DFT results

When Bi2Sc2AlN5 (bismuth scandium aluminum nitride) in R3m is calculated with r2SCAN meta-GGA, the volume is 12.8 Å^3/atom.
When Ba4Mg2BiAsSb2 in Pm is calculated with HSE06 hybrid DFT, the volume is 37.1 Å^3/atom.
In experiments on Na3As (P63/mmc), the volume is 25.17 Å³/atom (diffraction). When Na3As (sodium arsenide) in P63/mmc is calculated with WC, the volume is 25.1 Å^3/atom.
We ran HSE06 hybrid DFT on Al2Hf2O7 (aluminum hafnium oxide) in C2/m and found that its volume is 12.4 Å^3/atom.
When the Ca-Ag compound Ca2Ag3 in P-3m1 is calculated with DFT (PBEsol), the volume is 25.4 Å^3/atom.
We ran DFT-LDA on ordered In0.25Ga0.75As in I-42m and found that its volume is 23.5 Å^3/atom.
When LiYRhSb (lithium yttrium rhodium antimonide) in F-43m is calculated with DFT-LDA, the volume is 17.2 Å^3/atom.
When NiCoSi2 (nickel cobalt silicide) in P21 is calculated with MACE-MPA-0 (machine-learned potential), the volume is 10.9 Å^3/atom.
When ordered K0.5Na0.5CuSe in P-3m1 (-1% biaxial strain in the (0001) plane) is calculated with DFT (PBEsol), the volume is 21.3 Å^3/atom.
We ran HSE06 hybrid DFT on the Hf-Pt-Au compound HfPt2Au in I4/mmm (+0.5% biaxial strain in the (001) plane) and found that its volume is 16.7 Å^3/atom.
We ran DFT (PBEsol) on ordered Cd0.6Zn0.4S0.6Se0.4 in R3m and found that its volume is 23.7 Å^3/atom.
We ran DFT (PBEsol) on Ga2NAs in P3m1 (+0.5% biaxial strain in the (0001) plane) and found that its volume is 16.7 Å^3/atom.
When TiSn2S2Se4 in C2/m is calculated with rVV10, the volume is 24.6 Å^3/atom.
When Ba2CaS3 (barium calcium sulfide) in P-3m1 is calculated with SevenNet-l3i5 (machine-learned potential), the volume is 30.0 Å^3/atom.
When ZnGa2SnN4 (zinc gallium tin nitride) in Pmm2 is calculated with r2SCAN meta-GGA, the volume is 12.5 Å^3/atom.
We ran r2SCAN meta-GGA on Ta3MoSiP3 in Amm2 and found that its volume is 15.6 Å^3/atom.
Experiment gives unstrained BaBiO3 (R-3) a volume of 16.58 Å³/atom (diffraction). When rhombohedral BaBiO3 (+1.6% uniaxial strain along [0001]) is calculated with PET-OMat-S (machine-learned potential), the volume is 17.4 Å^3/atom.
We ran r2SCAN+D3(BJ) on YLuB2 in P-1 and found that its volume is 17.2 Å^3/atom.
When ordered In0.25Ga0.25Al0.5Sb0.5As0.5 in Cm (+1.2% uniaxial strain along [010]) is calculated with DFT (PBEsol), the volume is 27.1 Å^3/atom.
When Cu2ScAlSe4 (copper scandium aluminum selenide) in I-42m (+1.5% biaxial strain in the (001) plane) is calculated with PET-MAD-S 1.6 (machine-learned potential), the volume is 23.0 Å^3/atom.
We ran AM05+U on LuInV2O8 (lutetium indium vanadium oxide) in I-4 and found that its volume is 11.2 Å^3/atom.
We ran HSE06 hybrid DFT on Ba3NiO4 in R-3c (-2.4% uniaxial strain along [11-20]) and found that its volume is 18.3 Å^3/atom.
Experiment gives unstrained Cr3Si (Pm-3n) a volume of 11.81 Å³/atom (diffraction). When A15 Cr3Si (-2.4% biaxial strain in the (001) plane) is calculated with HSE06 hybrid DFT, the volume is 10.6 Å^3/atom.
When Ti3W in Pm-3n is calculated with EAM (force field), the volume is 18.0 Å^3/atom.
We ran DFT-LDA on GaS2 (gallium sulfide) in P1 and found that its volume is 20.4 Å^3/atom.
We ran DFT (PBEsol) on Li2BF5 in I41/amd and found that its volume is 10.1 Å^3/atom.
We ran DFT (PBEsol) on Rb2K3NaO2Te in Pmm2 and found that its volume is 32.2 Å^3/atom.
When Mg2ScPb in P4/mmm is calculated with r2SCAN+SOC, the volume is 22.4 Å^3/atom.
We ran HSE06+D3 on SiSSe in Ima2 (at 6 GPa) and found that its volume is 21.2 Å^3/atom.
When Ra2Cu4AsP3 in Amm2 is calculated with PET-MAD-S 1.6 (machine-learned potential), the volume is 21.0 Å^3/atom.
In experiments on SnSe (Fm-3m) at ambient pressure, the volume is 27.27 Å³/atom (diffraction). When SnSe (tin selenide) in Fmm2 (at 2 GPa) is calculated with vdW-DF3-opt2, the volume is 27.0 Å^3/atom.
When Ta3RuN4 in P-6m2 is calculated with rev-vdW-DF2, the volume is 10.8 Å^3/atom.